Calculated properties

| Compound | Symmetry | Functional | Raman shift Δν̃ of the most intense peak [1/cm] | Percentage contribution of the strongest mode to the total integrated Raman intensity | Scattering efficiency of the strongest Raman line [×10⁻⁹ per cm per sr] | Summed Raman efficiency ΣS_i (all peaks) [×10⁻⁹ per cm per sr] | Mean ε$_{∞}$ | experimental value |
|---|---|---|---|---|---|---|---|---|
| tetragonal zirconium tetrafluoride | - | r2SCAN meta-GGA | 501 | 16 | 13 | 80 | 2.71 | - |
| CaLa$_{4}$Si$_{3}$O$_{13}$ | #173 | r2SCAN meta-GGA | 382 | 15 | 43 | 280 | 3.54 | - |
| hexagonal germanium dioxide | - | r2SCAN meta-GGA | 440 | 72 | 280 | 390 | 2.95 | GeO2 (P42/mnm): electronic permittivity = 4.1 (in the basal plane) |
| NaMg3Al6Si6O18(BO3)3(OH)4 | R3m | r2SCAN meta-GGA | 3742 | 18 | 12 | 67 | 2.63 | - |
| Lu4Hf3O12 | P-1 | r2SCAN meta-GGA | 457 | 10 | 27 | 280 | 4.15 | - |
| PbZr$_{3}$O$_{8}$ | #121 | r2SCAN meta-GGA | 671 | 30 | 890 | 2900 | 5.50 | - |
| bazirite (barium zirconium silicate) | - | r2SCAN meta-GGA | 957 | 11 | 16 | 140 | 2.86 | - |
| half-Heusler ZrCoBi | - | r2SCAN meta-GGA | 218 | 92 | 9500 | 10000 | 18.64 | - |